PBEsol gives a (110)-oriented tetragonal Fe3Co2Pd surface (P4/mmm, No. 123) (thickness t = 7.7 Å) a mean distance to the nearest neighbour of 2.398 Å, a distance between the film's outermost nuclei of 5.933 Å and a shortest distance between two atoms of 2.322 Å.

HSE06 gives Sr2ZnTeO6 (C2/m) a calculated widest gap near the Fermi level of 3.464 eV and a calculated gap between filled and empty levels of 3.464 eV. When Sr2ZnTeO6 (C2/m) is measured, the band gap is 4.14 eV (powder, 298 K, diffuse reflectance).

r2SCAN gives a (100)-oriented tetragonal AuCu3 surface (I4/mmm, No. 139) (thickness t = 7.4 Å) a work function of 4.62 eV.

PBEsol predicts that a (100)-oriented orthorhombic BaZn2Al5 surface (Immm, No. 71) (thickness t = 10.6 Å) has a surface energy of 0.78 J/m².

vdW-DF2 gives rhombohedral LaIrAl2 (R3m, No. 160) a density of states within about 0.4 eV of the Fermi level of 0.675 states/eV per atom.

rev-vdW-DF2 gives Be3Se2S (C2/m) a bulk modulus of 37 GPa.

r2SCAN gives a (110)-oriented cubic CuZnBi surface (F-43m, No. 216) (thickness t = 8.7 Å) a mean distance to the nearest neighbour of 2.537 Å, a distance between the film's outermost nuclei of 8.107 Å and a shortest distance between two atoms of 2.417 Å.

vdW-DF-cx gives a V_Te[0] center (site 4 of 5) in monoclinic Ge6STe5 (Pm, No. 6) (24-atom cell, chemical potentials of the pure elements) (remark: doubtful: it includes the strain energy of another functional's geometry) a formation energy of 1.78 eV.

r2SCAN gives an Au_Hg center in monoclinic Cu2HgGeSe2Te2 (C2, No. 5) (substitution level 1/4) a density of states within about 0.4 eV of the Fermi level of 0.272 states/eV per atom.

HSE06 gives a Li_Fe[0] center (site 3 of 3) in monoclinic Li4NbFe3O12 (P2, No. 3) (cell size N_atoms = 40) (remark: not the ground state) a calculated widest gap near the Fermi level of 1.030 eV, a calculated gap between filled and empty levels of 0.430 eV, a net spin moment of the cell of 15 μB and a largest spin moment on one atom of 2.712 μB.

PBEsol gives a V_P[0] center (site 2 of 6) in rhombohedral GaAl6P6As (R3m, No. 160) (cell size N_atoms = 42) a calculated gap between filled and empty levels of 0.000 eV.

LDA gives a Sb_Pb center in monoclinic CsKMgPb (Pm, No. 6) (substitution level 1/12) (remark: doubtful: it includes the strain energy of another functional's geometry) a substitution energy of -0.85 eV.

HISS predicts that Mg3RhPd2Ga3 (P-62m) has a density of states within about 0.4 eV of the Fermi level of 0.313 states/eV per atom.

vdW-DF2 gives K3NaZn2Sn2 (Pm) a calculated widest gap near the Fermi level of 0.234 eV and a calculated gap between filled and empty levels of 0.234 eV.

optB88-vdW gives tetragonal BaRhPdSb2 (P4/nmm, No. 129) a density of states within about 0.2 eV of the Fermi level of 0.570 states/eV per atom.

HSE06 predicts that an O_N center (next to 3 Ta and 3 V) in hexagonal Ta2NbVN4 (P-6m2, No. 187) (substitution level 1/16) has a calculated gap between filled and empty levels of 0.000 eV.

HSEsol predicts that a Sb_Si center (4-fold site) in tetragonal Ca2MgCu4Si3 (P-4m2, No. 115) (substitution level 1/12) has a density of states within about 0.4 eV of the Fermi level of 0.310 states/eV per atom.

HSE06 gives a (100)-oriented orthorhombic BeCdSe2 surface (Pna21, No. 33) (thickness t = 16.8 Å) a mean distance to the nearest neighbour of 2.309 Å, a distance between the film's outermost nuclei of 15.28 Å and a shortest distance between two atoms of 2.102 Å.

HSE06 predicts that tetragonal NaAcPb2Se4 (I-4m2, No. 119) has a calculated band gap of 1.52 eV.

rVV10 gives Ge8S3Se3Te2 (Cm) a volume of 25.6 Å³ per atom.

r2SCAN+rVV10 predicts that a Hg_Cu center in 3R delafossite YCuO2 (substitution level 1/7) has a substitution energy of 1.63 eV.

PBEsol+DMFT predicts that a (10-11)-oriented rhombohedral IrCo surface (R-3m, No. 166) (thickness t = 6.8 Å) has a largest lasting moment of a d shell in the paramagnet of 0.963 μB, a largest instantaneous moment of a d shell of 1.687 μB and a mass enhancement of the quasiparticles of 2.089.

HSE06 predicts that the (11-20) surface of Y2CuAs2 (P63/mmc) (4.1 Å film) (remark: doubtful: it includes the strain energy of another functional's geometry) has a surface energy of 1.20 J/m².

PBEsol predicts that orthorhombic Al6P2As3Sb (Pmm2, No. 25) has a bulk modulus of 73 GPa.

MACE-MPA-0 (machine-learned potential) predicts that a (100)-oriented orthorhombic Ru3Rh surface (Imm2, No. 44) (thickness t = 8.1 Å) has a surface energy of 3.02 J/m².

N12 predicts that cubic Ag3BiSe4 (P-43m, No. 215) has a volume of 27.9 Å³ per atom.

r2SCAN gives a W_Hf center in cubic Hf3VC4 (Pm-3m, No. 221) (substitution level 1/12) a lattice constant a of 4.520 Å, a mean distance from the doped site to its 6 nearest neighbours of 2.195 Å and a change in volume per atom of -1.267 %.

BLYP predicts that a Ti_Mg center in tetragonal magnesium orthogermanate (I41/amd, No. 141) (substitution level 1/8) (remark: doubtful: it includes the strain energy of another functional's geometry) has a substitution energy of 1.06 eV.

PBEsol predicts that a Ti_Ni[0] center in cubic TiNiZnIn (F-43m, No. 216) (cell size N_atoms = 32) has a density of states within about 0.4 eV of the Fermi level of 0.550 states/eV per atom.

HISS+SOC gives a (010)-oriented monoclinic YScTe3 surface (P21/m, No. 11) (thickness t = 8.4 Å) (remark: doubtful: it includes the strain energy of another functional's geometry) a surface energy of 0.55 J/m².

r2SCAN predicts that a C_i[0] center in hexagonal Ba2PtCuSb2 (P-6m2, No. 187) (24-atom cell, chemical potentials of the pure elements) has a formation energy of 3.25 eV.

optPBE-vdW predicts that Nb16ZrV (C2/m) has a density of states within about 0.4 eV of the Fermi level of 1.482 states/eV per atom.